First-principles data

Q: What does r²SCANh give for KSi2P3 [C2/c, No. 15] (geometry optimized with r2SCAN)?
A: The computed band gap Eg is 1.73 eV.

Task: estimate the QSGW result for rhombohedral bismuth(III) iodide [R-3, No. 148] (using the r2SCAN-rVV10 relaxed structure).
Answer: computed band gap Eg 3.90 eV
Experiment gives it a band gap of 1.73 eV (trigonal layered, bulk).

Q: What does HISS give for TiNiSb [F-43m] (on the r2SCAN structure)?
A: The computed band gap Eg is 0.00 eV.

Q: What does BEEF-vdW give for Na2Zn3(SeO3)4 [C2/c, No. 15]?
A: The computed band gap Eg is 3.71 eV.

Task: estimate the an optimally tuned hybrid with spin-orbit coupling result for α-trizinc diphosphide [P42/nmc, No. 137] (geometry optimized with r2SCAN).
Answer: computed band gap Eg 1.18 eV
Measurements on it find a band gap of 1.5 eV (300 K, direct).

Q: What does rev-vdW-DF2 give for scheelite SrWO4 [I41/a]?
A: The computed band gap Eg is 4.39 eV.

Q: What does CAM-B3LYP give for lanthanum orthovanadate [P21/c, No. 14] (geometry optimized with r2SCAN)?
A: The computed band gap Eg is 8.37 eV.
Measurements on it find a band gap of 3.5 eV (monoclinic monazite, powder).

Q: What does rev-vdW-DF2 give for molybdenum(V) fluoride [C2/m, No. 12]?
A: The computed band gap Eg is 0.26 eV.

Task: estimate the r²SCAN0 result for chalcopyrite silver gallium disulfide [I-42d, No. 122] (geometry optimized with r2SCAN).
Answer: computed band gap Eg 3.22 eV
When it is measured, the band gap is 2.75 eV (chalcopyrite).

Task: estimate the PBE0 result for AgNbO3 [Pbcm] (on the r2SCAN structure).
Answer: computed band gap Eg 3.90 eV
Experimentally, it has an optical gap of 2.8 eV (roughly, at an unstated temperature, by optical absorption, on a polycrystal).

Task: estimate the QSGW result for weissbergite (thallium antimony disulfide) (using the r2SCAN-rVV10 relaxed structure).
Answer: computed band gap Eg 2.43 eV
When it is measured, the band gap is 1.42 eV (thermal gap, conductivity vs temperature).

Q: What does r²SCANh give for Ag2Nb(S2)(P2S6) [Pnma, No. 62] (geometry optimized with r2SCAN)?
A: The computed band gap Eg is 2.56 eV.

Q: What does optB86b-vdW give for aluminum chloride oxide [Pmmn, No. 59]?
A: The computed band gap Eg is 5.72 eV.

Q: What does CAM-B3LYP give for Na2In2SiS6 [Cc, No. 9] (geometry optimized with r2SCAN)?
A: The computed band gap Eg is 6.20 eV.
In the lab, it shows a band gap of 3.27 eV (monoclinic).

Q: What does GLLB-SC give for YPtSb [F-43m] (on the r2SCAN structure)?
A: The computed band gap Eg is 0.10 eV.
Experimentally, it has a band gap of 0.16 eV (high-temperature resistivity).

Q: What does LAK give for CsNbB2O6 [Pmn21, No. 31]?
A: The computed band gap Eg is 4.04 eV.

Q: What does r²SCAN0 give for thallium selenide iodide [P4/mnc, No. 128] (using the r2SCAN-rVV10 relaxed structure)?
A: The computed band gap Eg is 2.75 eV.
In experiments on Tl6SeI4 (P4/mnc), the band gap is 1.86 eV (single crystal, indirect).

Task: estimate the DD-RSH-CAM result for magnesium monoxide (geometry optimized with r2SCAN).
Answer: computed band gap Eg 8.57 eV
Measurements on it find a band gap of 7.7 eV (approximate).

Task: estimate the OFR2 result for half-Heusler titanium nickel stannide.
Answer: computed band gap Eg 0.52 eV

Task: estimate the G₀W₀@r²SCAN result for potassium lead chloride [P21/c, No. 14] (using the r2SCAN-rVV10 relaxed structure) (remark: it relaxed far from the starting structure).
Answer: computed band gap Eg 5.63 eV
In experiments on it, the band gap is 4.79 eV (monoclinic).

Task: estimate the DD-r²SCANH with spin-orbit coupling result for defect chalcopyrite mercury gallium sulfide (geometry optimized with r2SCAN).
Answer: computed band gap Eg 3.01 eV
When it is measured, the band gap is 2.84 eV (300 K, same data interpreted as direct gap, unpolarized, optical measurements).

Q: What does B3LYP give for rhombohedral silver tantalate [R3c, No. 161]?
A: The computed band gap Eg is 4.05 eV.

Q: What does PBE0 give for rhombohedral potassium iodate [R3m, No. 160]?
A: The computed band gap Eg is 4.66 eV.
When KIO3 (P1) is measured, the optical gap is 4.02 eV (single crystal, 298 K, optical absorption edge).

Task: estimate the r²SCAN+D3 result for zirconium(III) iodide [Pmmn, No. 59].
Answer: computed band gap Eg 0.31 eV